{"formula": "TiReS4", "sg": "P-6m2", "case": "at 6 GPa", "xc": "r2SCAN+rVV10", "volume [Å3/atom]": 16.9}
{"formula": "BiPSeTe₂", "sg": "R3m, no. 160", "xc": "PBE+D3(BJ)", "lowest zone-center optical phonon frequency (negative if imaginary) [1/cm]": 47.34}
{"formula": "MoZrS₄", "sg": "P-6m2, no. 187", "xc": "PBE+D3(BJ)", "ρ_calc [g/cm^3]": 4.521, "mean distance to the closest neighbouring atom [Å]": 2.484, "a [Å]": 3.336, "lattice parameter c [Å]": 12.02, "mean distance d_avg of the 6 nearest atoms from the Zr site [Å]": 2.524}
{"formula": "Zn₃InScO₆", "sg": "R3m, no. 160", "case": "on the lattice of Zn3InGaO6", "xc": "DFT-LDA", "electron effective mass m* [m_0]": 0.26}
{"formula": "L21 MnNi₂Si", "xc": "DFT (PBEsol)", "a [Å]": 5.620, "ρ_calc [g/cm^3]": 7.498, "mean distance to the closest neighbouring atom [Å]": 2.434}
{"formula": "ordered InTe₀.₃₇₅Se₀.₃₇₅S₀.₂₅", "sg": "P3m1, no. 156", "case": "+1.5% shear strain between [1-100] and [0001]", "xc": "PET-OMAD-S+D3(BJ) (machine-learned potential)", "E_strained − E_unstrained [meV atom⁻¹]": 0.163, "shear stress τ [GPa]": 0.152}
{"formula": "L12 NbCo3", "sg": "Pm-3m", "case": "at 7.5 GPa", "xc": "PET-OMAD-S (machine-learned potential)", "longitudinal sound speed in the polycrystalline material [km s⁻¹]": 6.935, "S-wave velocity of the polycrystalline material [km s⁻¹]": 3.849, "Debye temperature (elastic) [K]": 570.9}
{"formula": "rock-salt TiN", "sg": "Fm-3m", "xc": "DFT-LDA", "density of states at the Fermi level [states/eV per atom]": 0.395, "mean Fermi speed [10⁵ m/s]": 7.506}
{"formula": "FeCo₂Si", "sg": "Fm-3m, no. 225", "case": "-0.5% biaxial strain in the (001) plane", "xc": "PW91", "net magnetization [μ_B/atom]": 1.29, "experiment": "unstrained FeCo2Si (Heusler L2_1, Fm-3m): saturation moment per atom = 1.5 μB (low temperature magnetometry)"}
{"formula": "MgAu2Al", "sg": "P63/mmc", "case": "-3% uniaxial strain along [0001]", "xc": "r2SCAN meta-GGA", "remark": "doubtful: the k-mesh, or the interpolation on it, may be too coarse", "D(E) averaged from about 0.2 eV below to about 0.2 eV above E_F [states/eV per atom]": 0.207}
{"formula": "Ti₂PBr", "sg": "P-6m2, no. 187", "case": "+2% biaxial strain in the (0001) plane, other dimensions held", "xc": "DFT (PBE)", "D(E) averaged from about 0.2 eV below to about 0.2 eV above E_F [states/eV per atom]": 0.811, "mean Fermi speed [10⁵ m/s]": 1.943, "E_strained − E_unstrained [meV atom⁻¹]": 7.565, "mean in-plane stress (negative in compression) [GPa]": 3.459}
{"formula": "Cr₃Ge", "sg": "Pm-3n, no. 223", "case": "-2% uniaxial strain along [110]", "xc": "DFT (PBEsol)", "calculated band-gap energy [eV]": 0.00, "experiment": "unstrained Cr3Ge (A15, Pm-3n): band gap = 0 eV (a metal, no gap)"}